Simulation summary

Calculations on EuSe2 (europium diselenide) (P4/nmm, no. 129) (using the LaSe2 cell parameters) with PBEsol yield a net magnetization of 2.11 μB/atom. In experiments on unstrained EuSe2 (tetragonal, I4/mcm), the saturation moment per atom is 2.333 μB (single crystal, in a saturating field, 2 K, isothermal magnetisation).